First-principles data

* PtOS (space group P3m1, trigonal): HSE06@PBE computed lowest direct bandgap 2.199 eV
* Pb2SnTiO6 (space group Fm-3m, cubic), ε_biax = -0.75% in the (001) plane: r2SCAN0 computed lowest direct bandgap 5.282 eV
* SnGeTe2 (space group Cm), -1% biaxial strain in the (100) plane: HSE06@PBE (remark: doubtful: the step to a band edge, which was taken from another method's bands, may not hold here) computed lowest direct bandgap 0.377 eV
* rutile FeF2 (space group P42/mnm, tetragonal), under biaxial strain of +2% in the (001) plane, other dimensions fixed: HSE06 computed lowest direct bandgap 3.864 eV, maximum atom-resolved spin moment 3.733 μB; vs experiment: unstrained FeF2 (rutile, P42/mnm): ordered moment 4.05 μB (powder, for Fe, neutron diffraction)
* CdI2-type SnSe2, uniaxial [1-100] strain of +3%: HSE06@PBE computed lowest direct bandgap 1.116 eV; vs experiment: unstrained SnSe2 (CdI2 type, P-3m1): smallest direct gap 1.62 eV (single crystal, 300 K, forbidden direct transitions, optical absorption edge)
* Al5InN6 (space group P31m), +3% biaxial strain in the (0001) plane, other dimensions held: PBEsol+D3(BJ) computed lowest direct bandgap 2.617 eV
* tetragonal perovskite PbTiO3, at a pressure of 8 GPa: PBE computed lowest direct bandgap 1.861 eV
* ilmenite-type MgGeO3 (space group R-3): HSEsol computed lowest direct bandgap 5.868 eV; vs experiment: MgGeO3 (Pbca): optical gap 5.68 eV (polycrystal, 295 K, diffuse reflectance)
* villiaumite (NaF): PBE computed lowest direct bandgap 6.717 eV; vs experiment: band gap 11.5 eV
* Li2SrSnS4 (space group I-42m, tetragonal), uniaxial [100] strain of +2.4%: HSE06@PBE computed lowest direct bandgap 3.571 eV; vs experiment: unstrained Li2SrSnS4 (I-42m): optical gap 3.1 eV (at an unstated temperature, from the absorption edge)
* ordered Ge0.2Si0.8C (space group P3m1, trigonal): HSE06@PBE computed lowest direct bandgap 3.890 eV
* AlB3N3P (space group Imm2), at 4.5 GPa: GFN1-xTB (tight binding) computed lowest direct bandgap 1.914 eV
* ordered ZnS0.5Se0.5 (space group P3m1, trigonal), at a pressure of 3 GPa: GW (G0W0 from PBEsol) computed lowest direct bandgap 2.440 eV
* Ga2AlP2Sb (space group Imm2, orthorhombic): HSE06+D3(BJ) computed lowest direct bandgap 1.464 eV
* SnSiO4 (space group C2): PBE (remark: doubtful) computed lowest direct bandgap 2.933 eV
* CdSn3O4 (space group P4mm, tetragonal): MS2 computed lowest direct bandgap 1.260 eV